Computed values

1. SrFe2HfO6 (space group R3), +3% biaxial strain in the (0001) plane, other dimensions held: mBJ calculated band gap 2.53 eV
2. Hf3TiN4 (space group I4/mmm), +1.2% biaxial strain in the (001) plane: optB88-vdW density of states within about 0.2 eV of the Fermi level 0.368 states/eV per atom
3. α-Fe2O3 (space group R-3c): PET-OMat-S (machine-learned potential) volume 10.6 Å³ per atom [observed: volume 10.06 Å³/atom (diffraction)]
4. SnSiO<sub>4</sub> (space group Cmmm), +1.6% uniaxial deformation along [100]: GW (G0W0 from PBE) calculated smallest direct gap 3.969 eV